First-principles data

| compound | symmetry | system | functional | result | lab value |
|---|---|---|---|---|---|
| Ta3Os | P4/mmm | (110) surface | PBEsol | work function 4.63 eV | - |
| Ta3MnFe8Al4 | Pm-3m, cubic | - | r2SCAN | maximum local magnetic moment 2.82 μB; magnetic polarization J 0.00 T; E(lowest non-FM order) − E(FM) -39 meV per magnetic atom | - |
| Mg6ZnBe5Si6O24 | P1, triclinic | - | r2SCAN | mean atomic volume 10.7 Å3/atom | - |
| Mg7Ti9N16 | R-3m, rhombohedral | - | r2SCAN | E_hull (compound itself excluded from the hull) 0 meV/atom; cohesive energy of the solid 5.70 eV atom⁻¹ | - |
| BaB2C16 | C2/m, monoclinic | - | r2SCAN | mean atomic volume 13.5 Å3/atom | - |
| Te5S | C2, monoclinic | temperature: 300 | Boltzmann equation in r2SCAN+rVV10 | r2SCAN BTE lattice thermal conductivity at 300 K, averaged over x, y and z 1.20 W m-1 K-1; lowest principal lattice thermal conductivity at 300 K from the phonon Boltzmann equation with r2SCAN force constants 0.82 W m-1 K-1; max-to-min anisotropy ratio of the phonon thermal conductivity at 300 K from r²SCAN BTE calculations 2.24; average phonon linewidth-to-frequency ratio at 300 K from the Boltzmann transport equation with r2SCAN 2.48 %; relative coherence contribution to the lattice thermal conductivity at 300 K (BTE, r2SCAN) 5.80 % | - |
| PdSiO2 | P63/mmc, hexagonal | - | r2SCAN | ρ_calc 5.16 g/cm3; E_hull (compound itself excluded from the hull) 546 meV/atom; cohesive energy of the solid 5.33 eV atom⁻¹; DOS at the Fermi level 0.40 per eV per atom | - |
| ThMn3NiP12 | R-3 | - | r2SCAN | theoretical E_gap 0.00 eV | - |
| CsAgIn2Te3Se | C2/c, monoclinic | temperature: 300 | Boltzmann equation in PET-MAD, on a structure that the potential relaxed and DFT didn't | MLIP-BTE ⟨κ_lat⟩ at 300 K 0.31 W m-1 K-1; κL along the highest-κL direction (BTE, MLIP, 300 K) 0.37 W m-1 K-1; MLIP-BTE phonon thermal conductivity at 300 K, minimised over all directions 0.23 W m-1 K-1; ratio of largest to smallest principal lattice thermal conductivity at 300 K from the phonon Boltzmann equation with a machine-learnt potential 1.57; mean phonon thermal conductivity κph at 300 K for isotopically pure material (Boltzmann transport, machine-learned force field) 0.31 W m-1 K-1; mean relative phonon linewidth at 300 K (BTE, machine-learning potential) 5.78 % | - |
| SnTa4O11 | P2/c, monoclinic | - | HSE06 | total magnetic moment per atom 0.00 μB per atom | - |
| MgBe4S5 | I-4, tetragonal | temperature: 300 | r2SCAN+rVV10 | phonon thermal conductivity along the c axis at 300 K from r2SCAN Boltzmann transport calculations 33.89 W m-1 K-1 | - |
| Hg2CdZnSe4 | I-4, tetragonal | - | r2SCAN+rVV10 | bulk modulus K 57 GPa | - |
| ThIr3B | Pm-3m, cubic | (110) face | r2SCAN | γ_surf 1.79 J m-2 | - |
| Cu9Sc5Se12 | Pm | - | r2SCAN+rVV10 | ρ_calc 5.76 g/cm3; E_hull (compound itself excluded from the hull) 29 meV/atom; cohesive energy of the solid 4.49 eV atom⁻¹ | - |
| LiPdF5 | C2/c, monoclinic | (010) face | r2SCAN | γ_surf 0.29 J m-2 | - |
| IrAsS | Pbca, orthorhombic | (001) face | r2SCAN+rVV10 | ionization potential (IP) 5.62 eV | - |
| SrGa2As2 | P63/mmc, hexagonal | - | r2SCAN | heat of formation -0.78 eV atom⁻¹ | - |
| In2TeO6 | P42/mnm, tetragonal | temperature: 300 | Boltzmann equation in the hybrid HSE06 | average κL at 300 K (HSE06, BTE) 20.90 W m-1 K-1; smallest eigenvalue of κ_lat (HSE06, phonon BTE, T = 300 K) 20.16 W m-1 K-1; lattice thermal conductivity anisotropy ratio κ_max/κ_min at 300 K (BTE, HSE06) 1.11; average phonon linewidth-to-frequency ratio at 300 K from the Boltzmann transport equation with HSE06 1.10 %; relative weight of the Wigner coherence term in κ_lat at 300 K (BTE with the HSE06 hybrid functional) 1.69 % | - |
| SrCaPbZr3O9 | Pnma, orthorhombic | - | r2SCAN | ρ_calc 6.10 g/cm3; cohesive energy of the solid 6.57 eV atom⁻¹ | - |
| YRh2Si2 | I4/mmm, tetragonal | - | phonons alone in r2SCAN, at 300 K | electron mean free path λ at 300 K (r2SCAN) 9.5 nm | - |
| CsSnBi | Pnma | temperature: 300 | r2SCAN | r2SCAN Boltzmann-transport lattice thermal conductivity κl along the best-conducting direction at 300 K 0.16 W m-1 K-1; r2SCAN-BTE orientationally averaged lattice thermal conductivity at 300 K in the isotopically pure limit 0.14 W m-1 K-1; Γ_4ph/Γ_total of heat-carrying phonons at 300 K (r2SCAN, BTE) 16.8 %; Λ50 at 300 K (phonon BTE, r2SCAN) 10.4 nm; phononic thermal conductivity κph parallel to the crystallographic a axis at 300 K from the BTE at the r2SCAN level 0.12 W m-1 K-1; κL along b at 300 K (r2SCAN, phonon BTE) 0.16 W m-1 K-1 | - |
| Ti3Mo5Rh2 | P4/mmm, tetragonal | - | r2SCAN | heat of formation -0.40 eV atom⁻¹ | - |
| YBi2O4I | P4/mmm, tetragonal | - | HSE06 | total magnetic moment per atom 0.00 μB per atom | - |
| 1T-TaSe2 | - | - | vdW-DF-cx | mean atomic volume 21.2 Å3/atom | TaSe2 (P63/mmc): volume 21.58 Å³/atom (diffraction) |